Simulation summary

Ca₄PBr₅ (C2/m) by PET-OMat-S (machine-learned potential) → formation energy per atom -2.0 eV atom⁻¹
MoTiAl₂ (P4/mmm) by DFT-PBEsol → cell volume per atom 15 Å³ per atom
Cs₂LiOCl (P4/mmm) by MS0 → cell volume per atom 28 Å³ per atom
Sb₃AsO₄F₄ (P1) by HSE06+D3(BJ) (remark: doubtful: it relaxed to a cell whose proportions differ from the given one's by over 8%) → calculated band-gap energy 4.6 eV
ZrNb₂Si₆ (C222) by PET-MAD-S 1.6 (machine-learned potential) → formation energy per atom -0.5 eV atom⁻¹
trinickel silicide (Pm3̄m), -1% uniaxial strain along [110] by AM05 → calculated band-gap energy 0.0 eV [measured: unstrained Ni3Si (Pm-3m): band gap = 0 eV (metallic, no gap)]
Al₃PAs₂ (Imm2), +1.5% biaxial strain in the (001) plane by DFT-r2SCAN → cell volume per atom 22 Å³ per atom
MgPb5SSe5 (P2/m), +1.5% biaxial strain in the (001) plane by DFT-PBEsol → elastic strain energy 2.727 meV per atom, half-trace of the in-plane stress tensor (compression negative) 1.079 GPa
cubic BAs (F-43m), +1.8% shear strain between [110] and [001] by DFT-PBEsol → elastic strain energy 2.050 meV per atom, σ_shear 2.677 GPa
In₂Al₂N₃As (Pmm2), on the lattice of Ga2Al2N3As by DFT-HSE06 → mean density of states in a window of roughly ±0.2 eV centred on E_F 0.062 states/eV per atom
B19 WIr (Pmma), +1.6% biaxial strain in the (001) plane by r2SCAN+SOC → cell volume per atom 15 Å³ per atom [measured: unstrained WIr (Pmma): volume = 14.78 Å³/atom (diffraction)]
Li₂Be₂PBi (P4mm) by M06-2X → calculated band-gap energy 2.8 eV